First-principles data

EAM (force field) gives Ni2AgCu2Al5 (C2/m) (-2.4% biaxial strain in the (010) plane) (remark: doubtful: it relaxed to a cell whose proportions differ from the given one's by over 8%) a V/N of 15.7 Å^3/atom.

DFT (PBEsol) predicts that CdO3Sr2 (C2/c, monoclinic) has a V/N of 15.4 Å^3/atom.

DFT (r2SCAN) predicts that InPd3 (Pm-3m, cubic) (+1.6% uniaxial strain along [111]) has a V/N of 16.2 Å^3/atom.

PET-MAD-S 1.6 (machine-learned potential) gives Sc2TlInSe4 (P2/m) a V/N of 25.9 Å^3/atom.

DFT (PBEsol) gives IrSn4 (Ccce, orthorhombic) a V/N of 22.8 Å^3/atom. Experimentally, IrSn4 (I41/acd) has a volume of 22.66 Å³/atom (diffraction).

SevenNet-0 (machine-learned potential) predicts that AsS3Tl3 (R3m, rhombohedral) (remark: doubtful: it relaxed to a cell whose proportions differ from the given one's by over 8%) has a V/N of 29.5 Å^3/atom. Experiment gives AsS3Tl3 (R3m) a volume of 26.41 Å³/atom (diffraction).

r2SCAN+D3(BJ) predicts that C10H4Cl2N4S4 (P21/c) has a V/N of 13.9 Å^3/atom. In the lab, it shows a volume of 14.43 Å³/atom (293 K, diffraction).

DFT (LDA) predicts that Nb3TaMo4 (P4/mmm) has a V/N of 16.0 Å^3/atom.

CHGNet 0.3.0 (machine-learned potential) predicts that Co2Mn13 (C2/m, monoclinic) has a V/N of 10.7 Å^3/atom.

PET-OMAD-S (machine-learned potential) predicts that chalcopyrite BCuSe2 (at 3 GPa) has a V/N of 16.1 Å^3/atom.

r2SCAN+SOC predicts that CSi7Sn4 (P3m1, trigonal) has a V/N of 23.2 Å^3/atom.

r2SCAN+rVV10 predicts that GaNi4Y4 (C2/m, monoclinic) has a V/N of 19.0 Å^3/atom.